8H-silicon carbide (-3% uniaxial strain along [1-100]) was studied in PBEsol (remark: without LO-TO splitting), where its highest zone-center phonon frequency equals 956 cm-1. Experiment gives unstrained SiC (3-layer polytype, F-43m) a highest zone-centre phonon of 795 cm⁻¹ (Raman). Within OFR2, Mo3NbTa2 [R-3m] is found to have a formation energy of 0.04 eV/atom. Sc2Te [I4/mmm] (-1.5% biaxial strain in the (001) plane) was studied in HSE06, where its lowest optical phonon at the zone centre (negative if imaginary) equals 93.18 cm⁻¹. Within LDA, Cu5In [P-62m] is found to have a formation energy of 0.01 eV/atom. AlCLi [F-43m] was studied in PBEsol, where its lowest optical phonon at the zone centre (negative if imaginary) equals 533.2 cm⁻¹, its mean electronic relative permittivity equals 7.330, its mean lattice thermal conductivity at 300 K equals 40.31 W/(m K), its mean lattice thermal conductivity at 300 K with a single isotope of each element equals 40.66 W/(m K), its long-wavelength refractive index (mean over directions) equals 2.707 and its birefringence (extraordinary less ordinary index) equals 0.000. Within PBEsol, AgBa2CRu [P4/mmm] (remark: doubtful) is found to have a density of states within about 0.2 eV of the Fermi level of 0.597 states/eV per atom. GeIn2N4Zn [I-4] was studied in PET-OMAD-S (machine-learned potential), where its formation energy equals -0.15 eV/atom. Al2In3P4Sb [Imm2] (+0.8% uniaxial strain along [100]) was studied in r2SCAN (remark: without LO-TO splitting), where its highest zone-center phonon frequency equals 407 cm-1. BGa3P4 [Pmm2] was studied in HSE06, where its lattice constant a equals 3.670 Å, its lattice constant b equals 7.397 Å, its lattice constant c equals 5.274 Å, its density equals 3.988 g/cm³ and its mean distance to the nearest neighbour equals 2.175 Å. Within PBEsol, C2Nb3 [R-3c] (on the lattice of Zr3C2) (remark: doubtful) is found to have a phonon-limited resistivity at 300 K of 104.9 μΩ cm. HgI4Pb2 [C2/m] was studied in HISS, where its calculated band gap equals 2.80 eV. Al4PtRh3 [Pmmm] was studied in N12, where its volume equals 13.4 Å³/atom. BaHfO6Pb2 [P4mm] was studied in SevenNet-l3i5 (machine-learned potential) (remark: doubtful: it relaxed to a cell whose proportions differ from the given one's by over 8%), where its lowest optical phonon at the zone centre (negative if imaginary) equals -64.69 cm⁻¹. BeCd2S2Se [Imm2] was studied in vdW-DF2, where its formation energy equals -0.75 eV/atom. Within r2SCAN+SOC, B3Al2N3P2 [R3m] is found to have a density of states within about 0.2 eV of the Fermi level of 0.129 states/eV per atom. CaLaIn4 [Imm2] (-3% uniaxial strain along [100]) was studied in r2SCAN (remark: without LO-TO splitting), where its highest zone-center phonon frequency equals 160 cm-1. W3Mo5 [Im-3m] was studied in PBEsol, where its density of states within about 0.2 eV of the Fermi level equals 0.560 states/eV per atom, its shear modulus (Hill average) equals 138.7 GPa, its Young's modulus (Hill average) equals 360.2 GPa, its elastic constant C11 equals 521.7 GPa, its elastic constant C12 equals 186.9 GPa and its elastic constant C44 equals 122.2 GPa. La3OY [Pm-3m] (at 0.5 GPa) was studied in LDA (remark: without LO-TO splitting), where its highest zone-center phonon frequency equals 320 cm-1. AlGaN2 [R-3m] (+2.4% uniaxial strain along [11-20], other dimensions held) was studied in HSE06, where its calculated smallest direct gap equals 3.960 eV. ReS3SeTa [P3m1] was studied in rVV10, where its lowest optical phonon at the zone centre (negative if imaginary) equals 21.16 cm⁻¹. CsMgCuSe2 [Cmme] was studied in MACE-MPA-0 (machine-learned potential), where its bulk modulus equals 15 GPa. Within r2SCAN+D3(BJ), S2Se4Zr3 [R3] (+1% uniaxial strain along [0001]) (remark: without LO-TO splitting) is found to have a highest zone-center phonon frequency of 307 cm-1. Within SCAN+rVV10, AgF6KZr [P312] (at 10 GPa) is found to have a calculated smallest direct gap of 3.265 eV. ScNbMoGa [P4mm] (+1% biaxial strain in the (110) plane, other dimensions held) was studied in r2SCAN, where its lowest optical phonon at the zone centre (negative if imaginary) equals 109.4 cm⁻¹. Within MACE-MPA-0 (machine-learned potential), GaAl3N2P2 [Pm] is found to have a lowest optical phonon at the zone centre (negative if imaginary) of 111.3 cm⁻¹. LiRbSe [P4/nmm] was studied in PET-OMat-S (machine-learned potential), where its bulk modulus equals 21 GPa. C15 NbCo2 [Fd-3m] was studied in r2SCAN+SOC, where its density of states within about 0.2 eV of the Fermi level equals 1.474 states/eV per atom. Within LDA, CdZn3SeS3 [Amm2] is found to have a volume of 20.5 Å³/atom. Within LDA, CdFO2Sb [P21/m] (+0.5% biaxial strain in the (100) plane) is found to have a calculated smallest direct gap of 2.064 eV. Within PBEsol, Pd3W [I4/mmm] (+1% uniaxial strain along [110]) is found to have a lowest optical phonon at the zone centre (negative if imaginary) of 117.5 cm⁻¹. TaPt3 [Pm-3m] was studied in PET-OMat-S (machine-learned potential), where its bulk modulus equals 282 GPa. L12 Cu3Pd (at 3 GPa) was studied in MEAM (force field), where its volume equals 11.8 Å³/atom. When Cu3Pd (Pm-3m) at ambient pressure is measured, the volume is 12.56 Å³/atom (diffraction).